DFT results

At the r2SCAN level, Na4MgTe2BrCl [I4mm, tetragonal] shows an electron effective mass of 0.35 m_e.
At the LDA (VWN) level, a (101) slab of Th2Ga [I4/mcm, tetragonal] (9.1 Å film) (remark: doubtful: it includes the strain energy of another functional's geometry) shows a surface energy of 1.4 J/m2.
As measured, bulk GeS (Pnma) has a smallest direct gap of 1.59 eV (single crystal, 295 K, photoreflectance). At the HSE06@PBE level, a sheet of orthorhombic GeS [Pnma] (1 layer) shows a calculated smallest direct gap of 2.481 eV.
At the r²SCAN+rVV10+SOC level, ZrGeSi [F222, orthorhombic] shows a density of states within about 0.4 eV of the Fermi level of 0.322 states/eV per atom.
According to PBEsol, a (001) slab of MnFeGaAs [P21, monoclinic] (14.0 Å film) has a work function of 4.5 eV.
At the PET-OMat-S (machine-learned potential) level, MnFe2Co [Imm2] shows a shear modulus (Hill average) of 83.25 GPa and a Young's modulus (Hill average) of 208.5 GPa.
At the HSE06@PBE level, a 2D sheet of paraguanajuatite (bismuth(III) selenide) (3 layers) shows an electron affinity of 5.0 eV.
According to LDA, a 2D sheet of Sn3GeTe2S2Se4 has a formation energy of -0.2 eV/atom.